Hf₂Zr₂CN₃ in P4/mmm | HSE06 | computed bandgap energy: 0.00 eV
ordered MoS₀.₅SeTe₀.₅ in P3m1, with the lattice vectors of Hf₂SSe₂Te | rVV10 (remark: without LO-TO splitting) | maximum zone-center phonon frequency (no LO-TO splitting): 253 cm^-1
Sc₂InAl₃N₆ in P3̄m1 | SCAN0 | V/N: 9.9 Å3/atom
FeCr₂S₄ (iron chromium sulfide) in C2/m, external pressure of 12 GPa | r²SCAN | a-axis lattice constant: 11.29 Å | lattice constant b: 3.084 Å | c: 5.560 Å | density: 5.461 g/cm³ | average nearest-neighbour interatomic distance: 2.211 Å | shortest bond length from Fe to its first coordination sphere: 2.202 Å [experimental value: FeCr2S4 (C2/m): a = 12.84, b = 3.44, c = 5.94 Å (X-ray diffraction, on the paper's own axes); FeCr2S4 (Cr3S4 type, C2/m) at ambient pressure: density = 4.19 g/cm³]